Task: estimate the r2SCAN meta-GGA result for NaAu2 (Fd-3m).
Answer: volume per atom 20.1 Å3/atom
In the lab, it shows a volume of 20.16 Å³/atom (diffraction).

Q: What does r2SCAN+rVV10 give for K2CoVF6 (I4/mmm)?
A: The ρ_calc is 3.75 g/cc, the energy relative to competing phases is 75 meV/atom and the crystal binding energy relative to isolated atoms is 4.60 eV/atom.

Q: What does r2SCAN+rVV10 give for Ca2AsN3 (C2/m)?
A: The magnetization M is 0.00 Bohr magnetons per atom.

Q: What does DFT (PBE) give for Sm₃O₄I (Cmcm)?
A: The enthalpy of formation is -3.14 eV/atom.

Q: What does HSEsol give for YNaSiS₄ (Ama2)?
A: The enthalpy of formation is -1.50 eV/atom.

Q: What does r2SCAN meta-GGA give for CuLi₅S₃ (Imm2)?
A: The magnetization M is 0.00 Bohr magnetons per atom.

Task: estimate the r2SCAN+rVV10 result for FeCs₂SbSe₄ (C2/m).
Answer: enthalpy of formation -0.84 eV/atom

Task: estimate the r2SCAN meta-GGA result for LiCaSb (P63mc).
Answer: ρ_calc 3.78 g/cc, energy relative to competing phases 28 meV/atom and crystal binding energy relative to isolated atoms 3.15 eV/atom

Q: What does r2SCAN meta-GGA give for CoNiBa₂O₆ (Pmma) (remark: the magnetic order is undecided)?
A: The magnetization M is 0.10 Bohr magnetons per atom.

Task: estimate the DFT (PBE) result for BaFeF4 (Cmc21).
Answer: calculated band-gap energy 0.54 eV

Task: estimate the r2SCAN meta-GGA result for PtCdF₄ (I4/mcm).
Answer: ρ_calc 7.95 g/cc, energy relative to competing phases 112 meV/atom and crystal binding energy relative to isolated atoms 3.50 eV/atom

Q: What does r2SCAN+rVV10 give for CsInBiSb (Cmmm)?
A: The enthalpy of formation is -0.41 eV/atom.

Q: What does DFT (PBE) give for GdHfN2 (R-3m)?
A: The maximum on-site magnetic moment is 6.80 Bohr magnetons, the net magnetization is 0.00 T, the magnitude of the spin polarisation P at the Fermi energy is 0.0 % and the min(E_non-FM) − EFM is -4 meV per magnetic atom.

Task: estimate the HSEsol result for Sr3BiO3Br3 (Cm).
Answer: calculated band-gap energy 4.91 eV

Task: estimate the r2SCAN meta-GGA result for VNiH3 (Cmcm) (no spin).
Answer: ρ_calc 5.76 g/cc, crystal binding energy relative to isolated atoms 3.35 eV/atom and density of states at the Fermi energy 0.357 per eV per atom

Q: What does HSE06 hybrid DFT give for Ba2MgTeO6 (Fm-3m)?
A: The volume per atom is 13.4 Å3/atom.